{"formula": "GeSe2Sn2Te4", "case": "ultrathin sheet", "xc": "r²SCAN+D3(BJ)", "ΔH_f [eV atom⁻¹]": -0.06}
{"formula": "gallium aluminum arsenide Ga4AlAs5", "sg": "No. 44", "case": "(100) slab, 8.1 Å thick", "xc": "PBE", "calculated energy band gap [eV]": 1.08, "expt.": "Al0.2Ga0.8As (alloy, F-43m): band gap 1.76 eV (film, low temperature, -400 mV bias, photocurrent onset)"}
{"formula": "LaAlSi", "sg": "I41md", "xc": "PBEsol", "lattice parameter a [Å]": 4.275, "c-axis lattice parameter [Å]": 14.60, "expt.": "a = 4.308, c = 14.662 Å (body-centered tetragonal, LaPtGe-type, powder x-ray diffraction)"}
{"formula": "Ti2NbTaAl8 intermetallic", "sg": "No. 8", "xc": "r2SCAN", "remark": "doubtful: it includes the strain energy of another functional's geometry", "ΔE_mix vs. Cm Ti3TaAl8 and Cm Nb3TaAl8 [meV/atom]": -1.555}
{"formula": "ScBiSb2Te6", "case": "Pb substituting for Sb (site 1 of 2) in a sheet, 1 in 4", "xc": "HSE06", "remark": "doubtful", "net spin magnetic moment per cell [μB]": 0.499, "maximum local spin moment [μB]": 0.048}
{"formula": "body-centered cubic tungsten", "case": "(110) slab, 8.9 Å thick", "xc": "PBE", "work function [eV]": 4.81, "expt.": "work function 5.25 eV ((110) face, clean surface before Cs exposure)"}
{"formula": "tungsten molybdenum nitride W2MoN3", "sg": "No. 187", "case": "neutral B in an interstitial position, 24-atom host supercell", "xc": "LDA", "near-Fermi-level density of states (DOS, window half-width ≈ 0.4 eV) [states/eV per atom]": 0.378}
{"formula": "1T-hafnium disulfide", "sg": "No. 164", "case": "ultrathin sheet, 1L nanosheet", "xc": "r²SCAN+D3(BJ)", "cleaving energy [J m-2]": 0.33}
{"formula": "CNb2S2", "case": "P incorporated on the S sublattice in a sheet, 25% P substitution", "xc": "BLYP", "remark": "doubtful", "work function [eV]": 5.64}
{"formula": "GePt2Si", "sg": "No. 51", "case": "(100) slab, 5.0 Å thick", "xc": "RPBE", "work function [eV]": 4.74}
{"formula": "Ba2CoH6O6", "sg": "No. 14", "case": "neutral H vacancy (site 3 of 3), 30-atom host supercell", "xc": "r2SCAN", "net spin magnetic moment per cell [μB]": 7, "maximum local spin moment [μB]": 2.711}
{"formula": "4Hb-tantalum diselenide", "sg": "No. 194", "xc": "LDA", "near-Fermi-level density of states (DOS, window half-width ≈ 0.4 eV) [states/eV per atom]": 0.542}
{"formula": "theta-alumina", "case": "(100) slab, 17.2 Å thick", "xc": "PBEsol", "ionization potential [eV]": 6.87}
{"formula": "tantalum vanadium oxide TaVO5", "sg": "No. 11", "case": "(010) slab, 5.6 Å thick", "xc": "PBEsol", "ionization potential [eV]": 6.93}
{"formula": "GeNiPtSi", "sg": "No. 99", "case": "(110) slab, 7.1 Å thick", "xc": "PBE", "work function [eV]": 4.75}
{"formula": "Cd3SSeTe", "sg": "No. 156", "case": "at a (0001) biaxial strain of -1.5%, indices referred to the ordered structure's axes", "xc": "HSE06", "calculated max. energy gap near E_F [eV]": 0.822, "calculated E_LUMO − E_HOMO [eV]": 0.822}
{"formula": "Ge2O8SiTi", "sg": "No. 59", "xc": "PBEsol+U", "m_h* (harmonic average over directions) [m₀]": 1.452}
{"formula": "S4Se2Sn3", "sg": "No. 12", "case": "ultrathin sheet, N = 2 layers", "xc": "PBE+D3(BJ)", "ionization potential [eV]": 6.10}
{"formula": "4H-carbon", "case": "(0001) slab, 16.5 Å film with H-terminated surfaces", "xc": "r2SCAN", "slab thickness between the outermost non-H nuclei [Å]": 14.96, "shortest distance between non-H atoms [Å]": 1.530}
{"formula": "orthorhombic germanium monosulfide", "xc": "rev-vdW-DF2", "ΔH_f [eV atom⁻¹]": -0.37, "expt.": "formation enthalpy -69 kJ/mol (orthorhombic)"}
{"formula": "Fe2CoAu intermetallic", "sg": "No. 47", "case": "(110) slab, 6.5 Å thick", "xc": "LDA", "calculated energy band gap [eV]": 0.00}
{"formula": "magnesium zinc oxide MgZnO2", "sg": "No. 160", "xc": "PBEsol", "lattice parameter a [Å]": 3.232, "c-axis lattice parameter [Å]": 15.69, "density ρ [g/cm3]": 4.270, "mean nearest-neighbor separation [Å]": 1.969, "average distance d_avg from Mg to the 4 nearest atoms [Å]": 1.968}
{"formula": "Ge3C", "sg": "P-4m2", "xc": "PBEsol", "remark": "doubtful", "near-Fermi-level density of states (DOS, window half-width ≈ 0.2 eV) [states/eV per atom]": 0.073}
{"formula": "GeSi3Ta2", "sg": "No. 38", "case": "(010) slab, 4.6 Å thick", "xc": "PBEsol", "calculated energy band gap [eV]": 0.00, "expt.": "bulk TaGe0.5Si1.5 (alloy): band gap 0 eV (metallic, no gap)"}
{"formula": "gallium aluminum arsenide GaAl2As3", "sg": "No. 156", "case": "neutral As vacancy (next to 4 Al), 24-atom host supercell", "xc": "r2SCAN", "remark": "doubtful: the moment doesn't fit the electron count, so bands are partly filled on this k-mesh", "net spin magnetic moment per cell [μB]": 0.777, "maximum local spin moment [μB]": 0.053}
{"formula": "Al4As3InSb2", "sg": "No. 8", "xc": "PBEsol", "lattice parameter a [Å]": 7.292, "b [Å]": 4.216, "c-axis lattice parameter [Å]": 17.38, "density ρ [g/cm3]": 4.337, "mean nearest-neighbor separation [Å]": 2.537, "mean shortest distance from In to any other atom [Å]": 2.606}
{"formula": "AuAg3 intermetallic", "case": "slab cut parallel to the (0001) plane, thickness t ≈ 10 Å", "xc": "PBEsol", "remark": "doubtful", "near-Fermi-level density of states (DOS, window half-width ≈ 0.2 eV) [states/eV per atom]": 0.204}
{"formula": "GaAlPAs", "sg": "P3m1", "case": "neutral P-on-As antisite, 36-atom cell, from the pure elements", "xc": "SevenNet-0 (machine-learned potential)", "E_f [eV]": -0.25}
{"formula": "VCo3N", "sg": "P4/mmm", "xc": "LDA", "net spin moment [Bohr magnetons per atom]": 0.60}
{"formula": "cubic Laves phase Zn2Zr", "case": "neutral Zn vacancy, 24-atom host supercell", "xc": "PBEsol", "remark": "doubtful", "near-Fermi-level density of states (DOS, window half-width ≈ 0.4 eV) [states/eV per atom]": 0.978}
{"formula": "lead ruthenium oxide PbRu3O8", "sg": "No. 12", "case": "Fe incorporated on the Ru sublattice (site 2 of 2), on 1 of 6 sublattice sites", "xc": "PBEsol", "near-Fermi-level density of states (DOS, window half-width ≈ 0.4 eV) [states/eV per atom]": 0.589, "spin polarisation near the Fermi level [%]": -5.14, "net spin magnetic moment per cell [μB]": 0.515, "maximum local spin moment [μB]": 1.487}
{"formula": "zirconium titanium carbide Zr3TiC4", "sg": "No. 221", "case": "B incorporated on the C sublattice (next to 6 Zr), on 1 of 16 sublattice sites", "xc": "PBEsol", "ΔE_sub [eV]": 1.31}